{"formula": "ordered In0.5Ga0.5N", "sg": "R3m", "case": "pressurized to 4 GPa", "lab value": "In0.5Ga0.5N (alloy, wurtzite, P63mc): band gap 1.75 eV (film, 295 K, optical absorption)", "xc": "SCAN", "calculated direct gap Eg,dir [eV]": 0.526}
{"formula": "α-MgSO4", "xc": "r2SCAN50", "calculated direct gap Eg,dir [eV]": 11.66}